Computed values

WZrSiGe in Pmm2; DFT (PBEsol); enthalpy of formation -0.24 eV atom⁻¹
ordered Ca$_{0.5}$Sr$_{0.5}$MnO$_{3}$ in No. 123; DFT (PBE) (remark: not the ground state); V/N 11.0 Å³ per atom
AgAuCu2In8 in P422; DFT (PBE) (remark: doubtful: it includes the strain energy of another functional's geometry); enthalpy of formation -0.01 eV atom⁻¹
GaAlNP in No. 156; DFT (PBE); lowest ω$_{opt}$(Γ) (< 0 if imaginary) 112.6 1/cm
ZrSiC$_{2}$ in No. 156; HSE06@PBE; calculated electronic band gap 1.62 eV
AlBP$_{2}$ in No. 12; rev-vdW-DF2; density of states N(E) averaged over approximately E$_{F}$ ± 0.2 eV 0.260 states/eV per atom
yttrium ruthenium silicide (YRu$_{2}$Si$_{2}$) in No. 139; MACE-MPA-0 (machine-learned potential); enthalpy of formation -0.92 eV atom⁻¹
intermetallic Nd$_{2}$Zn$_{3}$Tl$_{3}$ in No. 47, biaxial ε$_{∥}$ = +0.8%, (010) plane; DFT (PBE); cell parameter a 4.554 Å; b lattice parameter 4.673 Å; length of lattice vector c 9.464 Å; mass per unit volume 9.052 g/cm3; mean nearest-neighbour distance 3.226 Å; d$_{min}$(Zn–first shell) 3.191 Å
cubic potassium tantalum oxide, biaxial ε$_{∥}$ = -1.6%, (001) plane; DFT (PBEsol) (remark: without LO-TO splitting); ω$_{max}$(Γ) 595 1/cm; vs measured: unstrained KTaO3 (cubic perovskite, Pm-3m): highest zone-centre phonon = 838 cm⁻¹ (295 K, infrared reflectance)
GaAlN2 in P3m1, +2% biaxial strain in the (0001) plane, other dimensions held; HSE06@PBE; calculated minimum direct band gap 3.814 eV
rock-salt cadmium telluride; DFT (PBEsol); V/N 27.0 Å³ per atom; vs measured: CdTe (F-43m): volume = 34.01 Å³/atom (diffraction)
NaSbTe$_{2}$ in No. 166, [0001] axis strained uniaxially by +3.6%; DFT-LDA; calculated electronic band gap 0.72 eV; vs measured: unstrained NaSbTe2 (alloy, Fm-3m): band gap = 0.47 eV
LiF$_{2}$H in No. 166, biaxial ε$_{∥}$ = +2%, (0001) plane; DFT (PBE); V/N 9.1 Å³ per atom
Ga4AsP3 in P-43m, +2.4% uniaxial strain along [110], other dimensions held; DFT (PBE); electron band mass 0.07 m_e
GaAl in R-3m, -3% biaxial strain in the (0001) plane; DFT (PBEsol) (remark: doubtful: the k-mesh, or the interpolation on it, may be too coarse; without LO-TO splitting); ω$_{max}$(Γ) 235 1/cm
InAl$_{3}$AsBi$_{3}$ in No. 8, (001) in-plane biaxial strain of +2.4%, no out-of-plane cell relaxation; DFT (PBEsol); E$_{strain}$ 10.95 meV atom⁻¹; average in-plane normal stress (+ tensile, − compressive) 2.257 GPa